compound & space group & system & method & remark & result & experiment \\
\hline
BiTeI & P3m1 & - & DFT (r2SCAN) & - & electronic part of the relative permittivity at the r²SCAN level 12.18 & electronic permittivity 19 (in the basal plane) \\
yttrium cobalt boride (YCo$_4$B$_4$) & P4$_2$/nmc, #137 & - & DFT (r2SCAN) & - & cell volume per atom 9.6 A^3/atom & - \\
manganese iron cobalt silicide (Mn$_2$Fe$_3$Co$_8$Si$_3$) & Pm$\bar{3}$m, #221 & - & DFT (r2SCAN) & - & mass per unit volume 7.80 g/cc; signed distance to the hull of all other phases (positive above) 28 meV atom⁻¹; atomisation energy per atom 4.90 eV atom⁻¹; N(E$_F$) 0.20 per eV per atom & - \\
barium bismuth fluoride (BaBiF$_5$) & P4/nmm, #129 & - & DFT (r2SCAN) & - & mass per unit volume 6.86 g/cc; signed distance to the hull of all other phases (positive above) 16 meV atom⁻¹; atomisation energy per atom 4.56 eV atom⁻¹ & - \\
cesium thallium tin selenide (CsTlSnSe$_3$) & Cmc2$_1$, #36 & - & r2SCAN+rVV10 & - & magnetic moment per atom 0.00 μB/atom & - \\
AgInF4 & I-4m2 & - & hybrid DFT (HSE06) & - & calculated energy gap 3.34 eV & - \\
AgAsS$_2$ & C2/c, #15 & - & DFT-PBE & - & heat of formation -0.09 eV atom⁻¹ & - \\
barium gadolinium protactinium oxide (Ba$_2$GdPaO$_6$) & Fm$\bar{3}$m, #225 & - & DFT (r2SCAN) & - & cell volume per atom 17.4 A^3/atom & - \\
Hf$_2$OF$_6$ & I4/mmm, #139 & - & DFT-PBE & - & cell volume per atom 15.6 A^3/atom & - \\
Na4BaP2 & R-3m & - & LAK & - & heat of formation -0.66 eV atom⁻¹ & - \\
K$_2$Be$_5$C$_3$N$_8$ & Pmm2, #25 & compare: mixture & DFT (LDA) & - & V$_0$ (LDA) 13.14 A^3/atom; LDA-calculated formation enthalpy ΔH$_f$ at 0 K -0.892 eV atom⁻¹ & - \\
Ta-V-Co compound Ta$_2$VCo & Amm2, #38 & - & DFT (r2SCAN) & the magnetic order is undecided & site magnetic moment (max.) 0.58 μ_B; volume magnetization μ$_{0M}$ 0.00 T; magnitude of the spin polarization at the Fermi level 0.0 %; energy gain of the FM state over the most stable alternative spin configuration -2 meV per magnetic atom & - \\
Li4MnCl6F & I-4m2 & - & DFT (r2SCAN) & - & calculated min. direct gap 0.42 eV & - \\
sodium iron oxide (Na$_3$FeO$_3$) & P$\bar{1}$, #2 & - & DFT (r2SCAN) & - & heat of formation -1.65 eV atom⁻¹ & - \\
potassium barium scandium sulfide (KBa$_2$ScS$_4$) & Cmmm, #65 & - & r2SCAN+rVV10 & - & heat of formation -2.15 eV atom⁻¹ & - \\
samarium manganese carbide (SmMnC$_2$) & Amm2, #38 & - & DFT (r2SCAN) & - & mass per unit volume 7.08 g/cc; signed distance to the hull of all other phases (positive above) -30 meV atom⁻¹; N(E$_F$) 0.29 per eV per atom & - \\